First-principles data

With r2SCAN+D3(BJ), we obtain for the (11-20) facet of ordered ZnSe₀.₅Te₀.₅ [P3m1] (8.4 Å film) an electron affinity of 3.4 eV. Calculations on Ni₄TiSiO₈ [F-43m] with hybrid DFT (HSE06) yield a magnetic moment of 0.6 μB/atom. Calculations on neutral S_{W} in tungstenite (WS₂) [P6₃/mmc] (24-atom cell) with r2SCAN+D3(BJ) yield a mean outward shift of the defect site's first shell of neighbours of 0.022 Å and a largest shift of a host atom of 0.069 Å. With PET-OMAD-S (machine-learned potential), we obtain for Sn₂SiGe₃ [P3m1] a bulk modulus of 56 GPa. With DFT (r2SCAN), we obtain for neutral Naᵢ in NaAuF₄ [I4/mcm] (24-atom cell) (remark: doubtful: the moment doesn't fit the electron count, so bands are partly filled on this k-mesh) a net spin moment of the cell of 0.665 μB and a largest spin moment on one atom of 0.162 μB. With PBE+D3(BJ), we obtain for a sheet of HfZrS4 [C2/m] (1 layer) a mean distance to the nearest neighbour of 2.548 Å, a height between the outermost atoms of 2.919 Å, a lattice constant a of 3.631 Å and a lattice constant b of 6.286 Å. With r2SCAN+SOC, we obtain for WIrO₄ [I4₁md] (remark: doubtful) a density of states within about 0.4 eV of the Fermi level of 0.438 states/eV per atom. Calculations on Si_{As} (site 4 of 5) in ordered Ga₀.₆Al₀.₄As [Cm] (1 in 15) with DFT-PBE yield a substitution energy of 1.5 eV. Calculations on neutral Vac_{Te} (next to 3 Fe) in FeVTe₄ [P-6m2] (24-atom cell, from the pure elements) with rev-vdW-DF2 yield a formation energy of 0.8 eV. Calculations on the (0001) facet of Fe₃Ni₂ [R-3m] (12.3 Å film) with DFT-PBE yield a magnetic moment of 1.9 μB/atom. With RPBE+D3, we obtain for a (001) film of InI (about 12 Å thick, with K for the outermost In) an electron affinity of 1.9 eV. Calculations on the (100) facet of TiPtSi₂ [Pmn2₁] (8.1 Å film) with RPBE+SOC yield a work function of 4.2 eV. Calculations on a 2D sheet of SnSSe [P6₃mc] (4 layers) with HSEsol yield a computed smallest direct gap of 1.489 eV. Calculations on the (110) facet of HfSnS₄ [Imma] (7.7 Å film) with DFT-PBEsol yield a mean distance to the nearest neighbour of 2.439 Å, a distance between the film's outermost nuclei of 5.891 Å and a shortest distance between two atoms of 2.399 Å. Calculations on MgHg₃SO₃ [P3m1] with MACE-MPA-0 (machine-learned potential) yield a highest zone-centre vibration of the computed cell of 517.7 cm⁻¹. Calculations on BiSbSn₂O₇ [Imma] with SevenNet-0 (machine-learned potential) (remark: doubtful: the cell and its end members may not have kept one structure) yield an energy of mixing from Bi2Sn2O7 and Sb2Sn2O7 in the Fd-3m structure of -4.937 meV/atom. With SevenNet-0 (machine-learned potential), we obtain for the (11-20) facet of ordered Mg₀.₅Zn₀.₅O [R-3m] (7.6 Å film) a surface energy of 1.8 J/m2. Calculations on the (100) facet of Cd₂ZnS₂Se [I-4m2] (6.1 Å film) with HSE06@PBE yield an electron affinity of 3.8 eV. With DFT-PBE, we obtain for neutral V_{O} (site 3 of 6) in La₃YO₆ [P3m1] (30-atom cell, from the pure elements) a formation energy of 6.0 eV. With DFT-PBE, we obtain for the (110) facet of HfReS₂Te₂ [Imm2] (10.5 Å film) a mean distance to the nearest neighbour of 2.519 Å, a distance between the film's outermost nuclei of 9.943 Å and a shortest distance between two atoms of 2.342 Å. With LAK, we obtain for CaCuP [P63/mmc] a density of states within about 0.4 eV of the Fermi level of 0.138 states/eV per atom. Calculations on a neutral Ga vacancy (site 2 of 3) in Ga3AlN4 [Cm] (32-atom cell) with DFT-PBEsol (remark: doubtful) yield a net spin moment of the cell of 2.985 μB. Calculations on a neutral P vacancy (site 5 of 6) in InAl5P6 [P3m1] (48-atom cell) with hybrid DFT (HSE06) yield a computed widest gap near the Fermi level of 0.516 eV and a computed gap between filled and empty levels of 0.000 eV. In experiments on In0.5Al0.5P (zincblende random alloy, F-43m), the smallest direct gap is 2.6 eV (film, low-temperature optical absorption). Calculations on the (100) surface of InAlP2 [P-4m2] (6.0 Å film) with HSE06@PBE yield a computed band gap of 1.1 eV.